First-principles data

## ScHfAu4 (P4/mmm), (110)-oriented surface, 9.9 Å thick layer
mBEEF results
calculated band-gap energy: 0.0 eV

## CoTe (P4/nmm), free-standing 2D crystal, 2L
rVV10 results
calculated band-gap energy: 0.0 eV

## SnGeSi14C4 (Pm)
rSCAN results
calculated band-gap energy: 0.0 eV

## Sc4SiSe3 (I4/mmm), (100)-oriented surface, 13.5 Å thick layer
r²SCAN+SOC results
calculated band-gap energy: 0.0 eV

## FrKI2 (R-3m), (11-20)-oriented surface, 13.0 Å thick layer
HISS results
calculated band-gap energy: 4.5 eV

## RhGa4 (P-421c), (001)-oriented surface, 9.7 Å thick layer
SCAN results
calculated band-gap energy: 0.0 eV

## Ti2NbCN2 (I4/mmm), (110) surface, 8.6 Å film
GGA-PBEsol results
calculated band-gap energy: 0.0 eV

## SnZnSe2 (P63mc), free-standing 2D crystal, number of layers: 1
HSE06+D3(BJ) results
calculated band-gap energy: 2.0 eV

## InGa3N2Sb2 (R3m), (11-20)-oriented surface, 3.8 Å thick layer
r²SCAN results
calculated band-gap energy: 1.6 eV

## MgY4Zn2Al (R-3m), (10-10) surface, 4.4 Å film
HSEsol results
calculated band-gap energy: 0.0 eV

## HgAsP, (11-20) thin film, film thickness ~9 Å, plane indexed on the ordered lattice
HSE results
calculated band-gap energy: 0.4 eV

## Cu4Ge2Se5S (P1)
HSE results
calculated band-gap energy: 0.7 eV

## Ba4La4SbAs3 (Amm2)
GGA-PBEsol results
remark: doubtful: it relaxed to a cell whose proportions differ from the given one's by over 8%
calculated band-gap energy: 0.0 eV

## TiV2SnO (Cmcm)
PBEsol+DMFT results
calculated band-gap energy: 0.0 eV

## SnS2 (I-42d)
GW (G0W0 from PBEsol) results
calculated band-gap energy: 3.2 eV
experimental value: SnS2 (2H polytype, hexagonal layered, P-3m1): band gap 2.25 eV (single crystal, 300 K, FTIR optical absorption)

## LiH2N (C2/c)
HSE06+D3 results
calculated band-gap energy: 4.1 eV

## Ru2PtNiAl4 (R-3m), (11-20) surface, 6.3 Å film
HSE03 results
calculated band-gap energy: 0.0 eV

## Sb3As5Se12 (Pm)
DD-RSH-CAM results
calculated band-gap energy: 0.8 eV

## Fe3PdPtNi2 (P-1)
HSE results
calculated band-gap energy: 0.0 eV

## Mo2CoNiSi2 (R3m), (11-20)-oriented surface, 3.9 Å thick layer
DFT-LDA results
calculated band-gap energy: 0.0 eV

## ZrRuFeSn (F-43m)
r²SCAN+rVV10 results
calculated band-gap energy: 0.3 eV

## MgZn5Se4Te2 (P31m), (10-10)-oriented surface, 18.5 Å thick layer
TM results
calculated band-gap energy: 1.9 eV

## Hf3ZrO8 (I-42m)
GGA-PBEsol results
calculated band-gap energy: 4.4 eV

## NiAs-type ScTe (P63/mmc), (11-20) surface, 14.1 Å film
HSE results
calculated band-gap energy: 0.0 eV